At the HSE06 level, InTeCl [C2/m] shows a calculated direct band gap of 1.98 eV.
According to HSE06+D3, AlI3 [R-3] has an E_form of -0.72 eV atom⁻¹. As measured, AlI3 (P21/c) has a formation enthalpy of -74 kcal/mol (298 K).
According to an optimally tuned hybrid (PBE-based, with a spin-orbit correction), Hf₃O₄F₄ [Cmmm] has a calculated Eg^dir − Eg (optimally tuned hybrid) of 0.29 eV.
At the HSE06 level, SnKClF₂ [P2₁/m] shows a calculated direct band gap of 3.46 eV.
At the HSE06 level, Ti₂Te₃Se₃O₁₆ [R3̄] shows an E_form of -1.41 eV atom⁻¹.
At the r2SCAN, of the electrons alone, at long wavelengths level, NbCuCl₆ [R3̄] shows a refractive index n of 2.927 and a birefringence Δn of 0.155.
According to r2SCAN, Cd₃Mg₃Sc₂ [P4̄m2] has a crystallographic density Dx of 4.91 g/cm³, a signed distance to the hull of all other phases (positive above) of 3 meV/atom, a cohesive energy of the solid of 2.27 eV atom⁻¹ and a density of states at the Fermi energy of 0.36 per eV per atom.
According to r2SCAN, SrCuO2 [Cmcm] has a lowest plasma energy ħω_p over all polarisations of 0.22 eV, a solar absorptance of a flat surface of 65 %, a localised surface plasmon Q factor (−ε1/ε2) for 633 nm light of 0.00, a reflectance at 633 nm of 40 % and a reflectance contrast between polarisations at 633 nm of 77 points.
At the r2SCAN+rVV10 level, SnAlLiTe₄ [I4̄] shows an E_form of -0.53 eV atom⁻¹.
At the r2SCAN level, Ni2MnGa [I4/mmm] shows a crystallographic density Dx of 8.38 g/cm³, a signed distance to the hull of all other phases (positive above) of -38 meV/atom, a cohesive energy of the solid of 4.23 eV atom⁻¹ and a density of states at the Fermi energy of 0.35 per eV per atom. When Ni2MnGa (L21, Fm-3m) is measured, the density is 8.09 g/cm³ (powder, X-ray density from cell 5.835 A, X-ray diffraction).
According to r2SCAN, Al₂Ca₃Ge₂ [Immm] has a minimum over directions of the r2SCAN phonon-limited resistivity ρ at 300 K of 31.76 μΩ-cm.
According to HSE06, AlCuTi₂ [P4/mmm] has a calculated electronic band gap of 0.00 eV.
At the HSE06 level, ζ-V₂O₅ shows a calculated direct band gap of 3.21 eV. In experiments on V2O5 (Pmmn), the smallest direct gap is 2.3 eV (powder, diffuse reflectance).
At the r2SCAN+rVV10 level, SnI₂ [P3̄m1] shows an average electron effective mass of 0.36 m₀.
According to r2SCAN, CuNaO₂ [C2/m] has a crystallographic density Dx of 4.29 g/cm³ and a signed distance to the hull of all other phases (positive above) of -91 meV/atom.
At the evGW0 from PBE level, Na3Br3(ClO2)2 [C2/m] shows a lowest direct quasiparticle bandgap at the evGW₀ level of 4.63 eV.